| formula | space group | system | experimental value | theory | remark | result |
|---|---|---|---|---|---|---|
| AuAgIn4 | P4/mmm | (101) surface, 3.8-Å-thick slab | - | r²SCAN+SOC | - | surface energy 0.57 J/m² |
| In2GaP2As | P-3m1 | - | - | PET-OMat-S (machine-learned potential) | - | formation energy 0.01 eV per atom |
| PbSbO2I | P2_1/m | (110) surface, 11.0-Å-thick slab | bulk PbSbO2I (alloy, I4/mmm): band gap = 2.48 eV (UV/Vis diffuse reflectance) | HSEsol | - | theoretical smallest direct gap 3.233 eV |
| 3R beta-CuCNS | R3m | Pt substituting for Cu, 1 in 8 | - | AM05 | doubtful: it includes the strain energy of another functional's geometry | substitution energy 1.67 eV |
| Ni3Cu | C2/m | neutral Ni monovacancy (next to 4 Cu and 8 Ni), 36-atom simulation cell | - | DFT-r2SCAN | - | density of states within about 0.4 eV of the Fermi level 0.970 states/eV per atom; spin polarisation near the Fermi level -67.26 %; largest spin moment on one atom 0.727 μB |
| MnFe2Ni3 | Amm2 | (010) surface, 5.2-Å-thick slab | - | BEEF-vdW | - | net magnetic moment 1.90 μB per atom |
| BaSeS | Cmcm | - | - | PET-OMat-S+D3(BJ) (machine-learned potential) | - | volume 29.6 Å³ per atom |
| BaZnInGa2 | Imm2 | (100) surface, 11.3-Å-thick slab | - | DFT-PBEsol | - | work function 3.54 eV |